Simulation summary

When rhombohedral Be2O4Si [#148] is calculated with PBE+D3, the isotropic shear modulus is 96.9 GPa, the polycrystalline elastic modulus E is 247 GPa, the isotropic transverse contraction ratio is 0.274, the elastic tensor component C11 is 315 GPa, the elastic tensor component C12 is 136 GPa and the elastic tensor component C13 is 88.4 GPa. When it is measured, the shear modulus is 98.9 GPa (isotropic average of measured elastic constants), the C11 is 341.9 GPa (phenacite, single crystal, 298 K), the C12 is 148 GPa (phenacite, single crystal, 298 K) and the C13 is 136 GPa (phenacite, single crystal, 298 K). We ran r²SCAN on orthorhombic CaO3Zr and found that its isotropic shear modulus is 93.7 GPa, its elastic tensor component C12 is 91.0 GPa, its elastic tensor component C33 is 268 GPa and its elastic tensor component C44 is 84.8 GPa. We ran rVV10 on 1T-Se2Ti and found that its isotropic shear modulus is 23.1 GPa, its polycrystalline elastic modulus E is 57.8 GPa, its isotropic transverse contraction ratio is 0.254, its elastic tensor component C11 is 106 GPa, its elastic tensor component C12 is 26.4 GPa and its elastic tensor component C13 is 18.2 GPa. When Se2Ti (P-3m1) is measured, the C11 is 120 GPa (trigonal, single crystal, inelastic neutron scattering) and the C12 is 42 GPa. We ran BLYP on orthorhombic Ni2Si [#62] (remark: it relaxed far from the starting structure) and found that its isotropic shear modulus is 39.6 GPa, its polycrystalline elastic modulus E is 109 GPa, its isotropic transverse contraction ratio is 0.383, its elastic tensor component C11 is 163 GPa, its elastic tensor component C12 is 154 GPa and its elastic tensor component C13 is 119 GPa. Measurements on Ni2Si (Pnma) find a Young's modulus of 160.88 GPa. When B1 CrN is calculated with optB88-vdW, the isotropic shear modulus is 155 GPa, the polycrystalline elastic modulus E is 388 GPa and the isotropic transverse contraction ratio is 0.246. Experiment gives it a Young's modulus of 400 GPa (B1-NaCl). Experiment gives CrN (Fm-3m) a Poisson's ratio of 0.22 (film). We ran HSEsol on rock-salt CZr [#225] and found that its isotropic shear modulus is 187 GPa, its polycrystalline elastic modulus E is 449 GPa, its isotropic transverse contraction ratio is 0.197, its elastic tensor component C11 is 521 GPa, its elastic tensor component C12 is 110 GPa and its elastic tensor component C13 is 110 GPa. When CZr (Fm-3m) is measured, the shear modulus is 170 GPa (cubic, 293 K, polycrystal average from single-crystal data), the Young's modulus is 400 GPa (ceramic, typical value), the Poisson's ratio is 0.2 (face-centred cubic), the C11 is 470 GPa (roughly, at room temperature, from phonon dispersion curves) and the C12 is 100 GPa (roughly, at room temperature, from phonon dispersion curves). We ran GGA-PBEsol on FeAl [Pm-3m] and found that its isotropic shear modulus is 109 GPa, its polycrystalline elastic modulus E is 275 GPa, its isotropic transverse contraction ratio is 0.260, its elastic tensor component C11 is 279 GPa, its elastic tensor component C12 is 147 GPa and its elastic tensor component C13 is 147 GPa. In the lab, it shows a Young's modulus of 261 GPa (B2). We ran B3LYP on cubic B6Ca [#221] and found that its isotropic shear modulus is 91.2 GPa, its polycrystalline elastic modulus E is 228 GPa, its isotropic transverse contraction ratio is 0.250, its elastic tensor component C11 is 446 GPa, its elastic tensor component C12 is 5.3 GPa and its elastic tensor component C13 is 5.3 GPa. As measured, it has a Young's modulus of 452 GPa (B6Ca type). When monoclinic MnO4W [#13] is calculated with r²SCAN, the isotropic shear modulus is 56.4 GPa, the polycrystalline elastic modulus E is 149 GPa, the isotropic transverse contraction ratio is 0.321, the elastic tensor component C11 is 205 GPa, the elastic tensor component C12 is 94.6 GPa and the elastic tensor component C13 is 108 GPa. When cubic Ga5O12Y3 [#230] is calculated with r²SCAN+rVV10, the isotropic shear modulus is 90.7 GPa, the polycrystalline elastic modulus E is 233 GPa, the isotropic transverse contraction ratio is 0.285, the elastic tensor component C11 is 294 GPa, the elastic tensor component C12 is 123 GPa and the elastic tensor component C13 is 123 GPa. When it is measured, the shear modulus is 92 GPa (garnet, single crystal, average from measured elastic constants, Brillouin scattering), the Young's modulus is 235 GPa (garnet, single crystal, average from measured elastic constants, Brillouin scattering), the Poisson's ratio is 0.28 (garnet, single crystal, average from measured elastic constants, Brillouin scattering), the C11 is 290.3 GPa (garnet, single crystal, 300 K) and the C12 is 117.3 GPa (ultrasonic velocities). When h-HoMnO3 is calculated with r²SCAN, the isotropic shear modulus is 79.3 GPa, the polycrystalline elastic modulus E is 207 GPa, the isotropic transverse contraction ratio is 0.302, the elastic tensor component C11 is 237 GPa, the elastic tensor component C12 is 118 GPa and the elastic tensor component C13 is 135 GPa. When CaTi2O4-type Cr2MgO4 is calculated with PBE+D3, the isotropic shear modulus is 99.6 GPa, the polycrystalline elastic modulus E is 255 GPa, the isotropic transverse contraction ratio is 0.280, the elastic tensor component C11 is 347 GPa, the elastic tensor component C12 is 117 GPa and the elastic tensor component C13 is 74.7 GPa. We ran PBE0 on rutile NiF2 [P42/mnm] and found that its isotropic shear modulus is 46.6 GPa, its polycrystalline elastic modulus E is 124 GPa, its isotropic transverse contraction ratio is 0.327, its elastic tensor component C11 is 145 GPa, its elastic tensor component C12 is 106 GPa and its elastic tensor component C13 is 89.5 GPa. Experimentally, NiF2 (P42/mnm) has a shear modulus of 45.2 GPa (single crystal, Voigt-Reuss-Hill average of measured single-crystal constants), a Poisson's ratio of 0.331 (rutile, 300 K, Hill average from single-crystal elastic constants, ultrasonic pulse), a C11 of 145 GPa (300 K, ultrasonic pulse superposition), a C12 of 110.4 GPa (300 K, ultrasonic pulse superposition) and a C13 of 90.9 GPa (300 K, ultrasonic pulse superposition). We ran rev-vdW-DF2 on zinc-blende GaSb [F-43m] and found that its isotropic shear modulus is 28.9 GPa, its polycrystalline elastic modulus E is 71.8 GPa, its isotropic transverse contraction ratio is 0.241, its elastic tensor component C11 is 73.1 GPa, its elastic tensor component C12 is 32.8 GPa and its elastic tensor component C13 is 32.8 GPa. In the lab, it shows a shear modulus of 35.4 GPa (zincblende, isotropic polycrystal average), a Young's modulus of 88 GPa (zincblende, isotropic polycrystal average), a Poisson's ratio of 0.31 (zincblende), a C11 of 88.4 GPa (cubic, single crystal) and a C12 of 40.33 GPa (single crystal, 293 K, ultrasonic). When cubic V [#229] is calculated with LAK, the isotropic shear modulus is 61.0 GPa, the polycrystalline elastic modulus E is 159 GPa, the isotropic transverse contraction ratio is 0.303, the elastic tensor component C11 is 215 GPa, the elastic tensor component C12 is 94.5 GPa and the elastic tensor component C13 is 94.5 GPa. Experiment gives V (Im-3m) a shear modulus of 48 GPa (bcc), a Young's modulus of 131 GPa (bcc, average modulus), a Poisson's ratio of 0.361 (bcc, polycrystal), a C11 of 228 GPa (single crystal, 300 K) and a C12 of 119 GPa (single crystal, 300 K). When CaGeO3 perovskite [#62] is calculated with r²SCANh, the isotropic shear modulus is 121 GPa, the polycrystalline elastic modulus E is 304 GPa, the isotropic transverse contraction ratio is 0.257, the elastic tensor component C11 is 358 GPa, the elastic tensor component C12 is 134 GPa and the elastic tensor component C13 is 117 GPa. Measurements on it find a shear modulus of 109.5 GPa (ultrasonic interferometry with synchrotron X-rays). We ran vdW-DF3-opt2 on α-Cr and found that its isotropic shear modulus is 130 GPa, its polycrystalline elastic modulus E is 327 GPa, its isotropic transverse contraction ratio is 0.254, its elastic tensor component C11 is 481 GPa, its elastic tensor component C12 is 91.8 GPa and its elastic tensor component C13 is 91.8 GPa. In experiments on Cr (Im-3m), the shear modulus is 115.3 GPa (bcc), the Young's modulus is 279 GPa (300 K, bulk), the Poisson's ratio is 0.21 (isotropic), the C11 is 350 GPa (single crystal, 300 K) and the C12 is 67.8 GPa (bcc, single crystal, 298 K). We ran HSE06+D3 on orthorhombic AlGdO3 and found that its isotropic shear modulus is 131 GPa, its polycrystalline elastic modulus E is 327 GPa, its isotropic transverse contraction ratio is 0.245, its elastic tensor component C11 is 321 GPa, its elastic tensor component C12 is 125 GPa and its elastic tensor component C13 is 130 GPa. In experiments on it, the shear modulus is 120 GPa (perovskite, isotropic aggregate). We ran vdW-DF2 on orthorhombic CdSb [#61] and found that its isotropic shear modulus is 11.3 GPa, its polycrystalline elastic modulus E is 29.5 GPa, its isotropic transverse contraction ratio is 0.307, its elastic tensor component C11 is 25.6 GPa, its elastic tensor component C12 is 20.3 GPa and its elastic tensor component C13 is 20.8 GPa. When honeycomb IrLi2O3 is calculated with r²SCAN0, the isotropic shear modulus is 58.7 GPa, the polycrystalline elastic modulus E is 150 GPa, the isotropic transverse contraction ratio is 0.277, the elastic tensor component C11 is 199 GPa, the elastic tensor component C12 is 74.7 GPa and the elastic tensor component C13 is 65.4 GPa. We ran OFR2 on orthorhombic BrCuSe3 [#53] and found that its isotropic shear modulus is 11.2 GPa, its polycrystalline elastic modulus E is 28.8 GPa, its isotropic transverse contraction ratio is 0.283, its elastic tensor component C11 is 77.0 GPa, its elastic tensor component C12 is 11.8 GPa and its elastic tensor component C13 is 23.0 GPa. We ran PBE0 on BGO (Bi4Ge3O12) and found that its isotropic shear modulus is 44.0 GPa, its polycrystalline elastic modulus E is 102 GPa, its isotropic transverse contraction ratio is 0.157, its elastic tensor component C11 is 109 GPa, its elastic tensor component C12 is 19.6 GPa and its elastic tensor component C13 is 19.6 GPa. When it is measured, the C11 is 115.8 GPa (single crystal, 298 K) and the C12 is 27 GPa (single crystal, 298 K). When rock-salt CsH [#225] is calculated with GGA-PBE, the isotropic shear modulus is 6.83 GPa, the polycrystalline elastic modulus E is 16.4 GPa, the isotropic transverse contraction ratio is 0.199, the elastic tensor component C11 is 20.9 GPa, the elastic tensor component C12 is 3.2 GPa and the elastic tensor component C13 is 3.2 GPa. When cubic CdF2 is calculated with revPBE+D3, the isotropic shear modulus is 27.2 GPa, the polycrystalline elastic modulus E is 74.2 GPa, the isotropic transverse contraction ratio is 0.366, the elastic tensor component C11 is 162 GPa, the elastic tensor component C12 is 57.3 GPa and the elastic tensor component C13 is 57.3 GPa. Measurements on it find a shear modulus of 33 GPa, a Poisson's ratio of 0.36 (fluorite, 295 K, Hill average of single-crystal constants, ultrasonic pulse), a C11 of 184 GPa (cubic) and a C12 of 67 GPa (cubic).